First-principles data

## orthorhombic tin(II) selenide (Pnma, #62)
HSE results
calculated minimum direct band gap: 1.52 eV
expt.: smallest direct gap = 1.2 eV (orthorhombic, 300 K)

## ZnInGaSnO$_{6}$ (R3, #146), temperature: 300, bands: hse06, carriers: electrons, doping: 19
AMSET (r2SCAN's bands fitted to HSE06's, with spin-orbit coupling) results
AMSET electron drift mobility at room temperature: 286 cm2/V·s
μ$_{e}$ (AMSET, 300 K, second-best axis): 288 cm2/V·s
fraction of electron scattering due to polar phonons in the pure crystal at room temperature: 95 %
electron POP scattering rate at room temperature (undoped crystal): 25.0 per ps
μ$_{n}$ from AMSET at room temperature and 10¹⁹ electrons/cm³: 204 cm2/V·s
electrical conductivity at an electron concentration of 10¹⁹ cm⁻³ and 300 K (AMSET): 326 S/cm

## Ba$_{3}$La$_{2}$Ge$_{2}$S$_{4}$ (R-3m, #166)
r2SCAN+rVV10 results
cell volume per atom: 28.1 A^3/atom

## perovskite calcium iridate
r²SCAN results
incompressibility: 194 GPa
expt.: bulk modulus = 198 GPa (single crystal, single-crystal compression to 8 GPa)

## NaCu3Hf2O6 (C2/m), (110) surface
r²SCAN results
surface energy γ: 0.88 J/m²

## Fe$_{5}$O$_{8}$ (P4$_{3}$32, #212)
r2SCAN+U results
cell volume per atom: 11.1 A^3/atom

## YMoO$_{3}$ (Pnma, #62)
r2SCAN+U results
modulus of rigidity (G): 71 GPa
Young's modulus E: 190 GPa

## MgZnSiO4 (Pnma)
DD-r2SCANH with spin-orbit coupling results
calculated band gap: 7.16 eV

## Cs$_{3}$NiO$_{2}$(O$_{2}$) (P-1, #2)
r2SCAN+U results
cell volume per atom: 23.9 A^3/atom

## Zn$_{3}$Ti$_{4}$Mo$_{3}$O$_{20}$ (P2/c, #13)
r2SCANh results
high-frequency dielectric constant: 5.49
lowest optical phonon frequency ω$_{opt}$(Γ): 29 cm-1
highest Γ-point phonon frequency including LO–TO splitting: 915 cm-1

## potassium vanadium trioxide (KVO$_{3}$) (C2/c, #15)
r2SCAN+rVV10 results
modulus of rigidity (G): 10 GPa
Young's modulus E: 27 GPa

## palladium monosulfide (PdS) (P4$_{2}$/mmc, #131)
r²SCAN results
crystallographic density D$_{x}$: 6.10 g/cc
atomization energy per atom: 3.99 eV/atom
DOS(E$_{F}$): 0.065 per eV per atom
expt.: PdS (P42/m): density = 6.6 g/cm³ (298 K), cohesive energy = 724 kJ/mol, or 3.75 eV per atom (heats of formation)

## Nd2Zn6Sn3 (P-62m)
r²SCAN results
remark: 4f moments left out
magnetization M: 0.00 Bohr magnetons per atom

## Zn$_{5}$Ga$_{12}$O$_{2}$N$_{14}$ (Pnnm, #58)
r²SCAN results
cell volume per atom: 11.6 A^3/atom

## Cu2SiTe3 (Cmc21), temperature: 300
r²SCAN results
κ$_{L}$,c(300 K) from DFT (r2SCAN) + phonon BTE: 6.99 W m-1 K-1

## Be$_{2}$GeSiN$_{4}$ (I-4, #82)
r²SCAN results
crystallographic density D$_{x}$: 4.13 g/cc
formation energy ΔE$_{cp}$ relative to the most competing phases: 7 meV atom⁻¹
atomization energy per atom: 5.47 eV/atom

## VS$_{3}$ (P2$_{1}$/m, #11)
r2SCAN+rVV10 results
modulus of rigidity (G): 25 GPa
Young's modulus E: 64 GPa

## ScHf$_{2}$Ir$_{2}$PtSb$_{3}$ (P3m1, #156)
r²SCAN results
modulus of rigidity (G): 72 GPa
Young's modulus E: 186 GPa

## ordered Hf$_{3}$Te$_{1.5}$S$_{0.5}$ (P4mm, #99)
GGA-PBEsol results
magnetization M: 0.00 Bohr magnetons per atom

## RbTlCdSe$_{3}$ (C2, #5)
r2SCAN+rVV10 results
crystallographic density D$_{x}$: 5.52 g/cc
formation energy ΔE$_{cp}$ relative to the most competing phases: 1 meV atom⁻¹
atomization energy per atom: 2.89 eV/atom

## NaCaBrCl4 (Pnma)
HSEsol results
high-frequency dielectric constant: 2.80
lowest optical phonon frequency ω$_{opt}$(Γ): 18 cm-1
highest Γ-point phonon frequency including LO–TO splitting: 333 cm-1

## YGaAl (10-14) surface (P6$_{3}$/mmc, #194)
GGA-PBEsol results
surface energy γ: 1.24 J/m²

## MoCrAlB2 (Cmcm)
r²SCAN results
crystallographic density D$_{x}$: 6.27 g/cc
atomization energy per atom: 5.43 eV/atom
DOS(E$_{F}$): 0.242 per eV per atom

## Co$_{3}$Ni$_{4}$CuSi$_{16}$ (0001) surface (R-3m, #166), spin-restricted
r²SCAN results
surface energy γ: 1.28 J/m²